Calculated properties

TiMn2O6(10-10) surface (P-31m, trigonal) (12.4 Å thick) was studied in PBEsol+DMFT (remark: not the ground state), where its calculated band gap equals 1.31 eV.
SrAu2Sn2(010) surface (P21/m, monoclinic) (4.6 Å thick) was studied in HSEsol, where its calculated band gap equals 0.00 eV.
Within WC, Y6RuSb2 (P-62m, hexagonal) is found to have a calculated band gap of 0.00 eV.
Within PBEsol+DMFT, WRu (Pmma, orthorhombic) is found to have a calculated band gap of 0.00 eV. As measured, WRu (phase not stated) has a band gap of 0 eV (a metal, no gap).
Within AM05, rock salt ZrN(110) surface (9.7 Å thick) is found to have a calculated band gap of 0.00 eV. When bulk ZrN (Fm-3m) is measured, the band gap is 0 eV (a metal, no gap).
Within hybrid DFT (HSE06), LiCuIn4As2S4 (Pmn21, orthorhombic) is found to have a calculated band gap of 1.04 eV.
RhPt2Al3 (P4/mmm, tetragonal) was studied in hybrid DFT (HSE06), where its calculated band gap equals 0.00 eV.
Within hybrid DFT (HSE06), the (311) surface of Y3Al (Pm-3m) (8.5 Å film) is found to have a calculated band gap of 0.00 eV.
Na4TlI5(001) surface (Immm, orthorhombic) (11.5 Å thick) was studied in HSEsol, where its calculated band gap equals 3.60 eV.
Ta7Mo(100) surface (I4/mmm, tetragonal) (11.5 Å thick) was studied in DFT (r2SCAN), where its calculated band gap equals 0.00 eV.
Ba2MgO3 (C2/c, monoclinic) was studied in SG4, where its calculated band gap equals 3.61 eV.
Within r2SCAN+D3(BJ)-ATM, InGa2TeSe2 (Cm, monoclinic) is found to have a calculated band gap of 0.94 eV.